DFT results

Crystal & Symmetry & System & Theory & Average volume per atom [Å3/atom] & experiment \\
\hline
PtNiSi & P4/nmm & - & DFT (PBEsol) & 12.5 & - \\
Al2Pt2Co2TiTa & P2/m & superlattice with 2/2 periodicity & MACE-MPA-0 (machine-learned potential) & 14.1 & - \\
CrB-type PtZr & - & - & DFT (PBEsol) & 18.7 & PtZr (Pm-3m): volume 18.13 Å³/atom (diffraction) \\
Ni2CuPb & Pmmn & - & MACE-MPA-0 (machine-learned potential) & 14.2 & - \\
Fe3Co3Ni2 & P2/c & 2 + 2 superlattice & PET-OMat-S (machine-learned potential) & 11.2 & - \\
CdFe3 & Pm-3n & - & DFT-LDA & 12.6 & - \\
AgPO2 & Pm & - & HSE06+D3 & 15.6 & - \\
Al4NiPt2Co & Pmmm & - & DFT (PBEsol) & 12.9 & - \\